First-principles data

We ran PBE on ScMg$_3$ (space group No. 221) (fixed ScIn$_3$ cell) and found that its Poisson's ratio (Hill average) is 0.330.
When Al$_4$SbAs$_3$ (space group No. 215) (-0.75% equibiaxial strain in (001)) is calculated with HSE06@PBE, the calculated smallest direct gap is 1.313 eV.
When Ti$_2$TaNbN$_4$ (space group No. 10) (P = 4 GPa) is calculated with PBE, the lattice constant a is 5.277 Å, the lattice constant b is 3.040 Å, the lattice constant c is 5.316 Å, the density is 8.781 g/cm³, the mean distance to the nearest neighbour is 2.138 Å and the shortest distance from Nb to its first shell of neighbours is 2.201 Å.
When AlBN2 (space group P-6m2) (at 1 GPa) is calculated with GW (G0W0 from LDA), the calculated smallest direct gap is 3.674 eV.
We ran PBEsol on TaCrC$_2$ (space group No. 123) (P = 5 GPa) and found that its lattice constant a is 3.036 Å, its lattice constant c is 4.267 Å, its density is 10.85 g/cm³, its mean distance to the nearest neighbour is 2.134 Å and its mean distance from the Cr site to its 6 nearest neighbours is 2.142 Å.
We ran WC on tungsten disilicide (WSi$_2$) (space group No. 191) and found that its formation energy is 0.3 eV/atom. Experimentally, WSi2 (I4/mmm) has a formation enthalpy of -22.2 kcal/mol (298 K).
We ran PBEsol on BiP6 (space group C2/m) and found that its lattice constant a is 10.72 Å, its lattice constant b is 3.486 Å, its lattice constant c is 8.476 Å, its density is 5.096 g/cm³, its mean distance to the nearest neighbour is 2.361 Å and its β of the conventional cell is 125.7 °.
We ran HSE06+D3(BJ) on Mg2CdHg3O6 (space group R3) (+2% biaxial strain in the (0001) plane, other dimensions held) (remark: doubtful: it includes the strain energy of another functional's geometry) and found that its energy relative to the unstrained cell is 14.92 meV/atom.
We ran PBEsol on VTaO$_4$ (space group No. 65) and found that its net magnetic moment is 0.3 μB/atom.
We ran PBEsol on Li$_4$VCO$_6$ (space group No. 5) and found that its largest spin moment on one atom is 0.671 μB.
When FeSi-type cobalt monosilicide (under biaxial strain of +2.4% in the (111) plane, other dimensions fixed) is calculated with PBEsol, the lowest optical phonon at the zone centre (negative if imaginary) is 172.3 cm⁻¹.
We ran r2SCAN+D3(BJ) on LuNbSe$_4$ (space group No. 187) and found that its density of states within about 0.2 eV of the Fermi level is 1.056 states/eV per atom.
We ran rSCAN on YScAlN$_3$ (space group No. 44) (remark: doubtful: it includes the strain energy of another functional's geometry) and found that its formation energy is -1.7 eV/atom.
We ran PET-MAD-S 1.6 (machine-learned potential) on silicon-I and found that its volume is 20 Å³/atom. As measured, it has a volume of 20.02 Å³/atom (diffraction).
We ran GW (G0W0 from PBE) on 6H-SiC (space group P63mc) (+1.6% biaxial strain in the (0001) plane) and found that its calculated band gap is 2.7 eV. In experiments on unstrained SiC (6H, P63mc), the band gap is 2.86 eV (298 K, indirect).
We ran PBE+U on CuFeW$_2$O$_8$ (space group No. 15) and found that its largest spin moment on one atom is 3.800 μB.